{"formula": "Zn2Mg2S2TeSe", "sg": "Pm", "xc": "GGA-PBEsol", "volume [Å³/atom]": 23.9}
{"formula": "RuSrO3", "sg": "P6_3mc", "case": "pressurized to 20 GPa", "expt.": "RuSrO3 (Pnma) at ambient pressure: volume = 12.08 Å³/atom (diffraction)", "xc": "HSE", "volume [Å³/atom]": 11.3}
{"formula": "Pd6Pt", "sg": "C2/m", "xc": "MACE-MPA-0 (machine-learned potential)", "volume [Å³/atom]": 15.5}
{"formula": "YScAsSb", "sg": "R3m", "xc": "r²SCAN", "volume [Å³/atom]": 25.0}
{"formula": "Pb4SnSe5", "sg": "R-3m", "case": "at 1.5 GPa", "xc": "GGA-PBEsol", "volume [Å³/atom]": 27.3}
{"formula": "Ag4NiIn3", "sg": "P2/m", "case": "+3% biaxial strain in the (100) plane", "xc": "r²SCAN", "volume [Å³/atom]": 19.1}
{"formula": "Co4Al3Si", "sg": "R3", "xc": "GGA-PBEsol", "volume [Å³/atom]": 11.4}
{"formula": "Rb2TlAlCl6", "sg": "P4/mmm", "xc": "PET-OMat-S (machine-learned potential)", "volume [Å³/atom]": 32.7}
{"formula": "Al2YB5N8", "sg": "P3m1", "xc": "r2SCAN+D3(BJ)-ATM", "volume [Å³/atom]": 11.1}
{"formula": "hcp Ru", "sg": "P63/mmc", "case": "+1.5% uniaxial strain along [11-20]", "expt.": "unstrained Ru (P63/mmc): volume = 13.55 Å³/atom (diffraction)", "xc": "r²SCAN", "volume [Å³/atom]": 13.7}
{"formula": "SbIn3S4Te2", "sg": "Cm", "case": "[001] axis strained uniaxially by +0.8%", "xc": "HSE", "volume [Å³/atom]": 33.3}
{"formula": "CaS2C2O6F6", "sg": "R-3", "xc": "PET-OMat-S+D3(BJ) (machine-learned potential)", "volume [Å³/atom]": 15.2}
{"formula": "AlCuIrZr", "sg": "F-43m", "xc": "LDA", "volume [Å³/atom]": 15.0}
{"formula": "Au3Ta", "sg": "Pmmn", "xc": "PET-OMat-S (machine-learned potential)", "volume [Å³/atom]": 17.7}
{"formula": "C2HgN2", "sg": "I-42d", "case": "pressurized to 4 GPa", "expt.": "C2HgN2 (I-42d) at ambient pressure: volume = 20.90 Å³/atom (diffraction)", "xc": "HSE06+D3", "volume [Å³/atom]": 17.1}
{"formula": "GaFeVC", "sg": "P-3m1", "xc": "GGA-PBEsol", "volume [Å³/atom]": 11.0}